Computed values

orthorhombic NbVO₅ [Pmc2₁]; MACE-MPA-0+D3(BJ) (machine-learned potential) (remark: doubtful: it relaxed to a cell whose proportions differ from the given one's by over 8%); cell volume per atom 15.6 A^3/atom
Al3GaAs2N2 [Fmm2]; DFT (PBE); cell volume per atom 16.6 A^3/atom
cubic AlSb [F-43m]; DFT (PBEsol); cell volume per atom 29.3 A^3/atom [expt.: volume 28.86 Å³/atom (diffraction)]
tetragonal VTaSc₂O₈ [I-4]; LDA+U; cell volume per atom 10.2 A^3/atom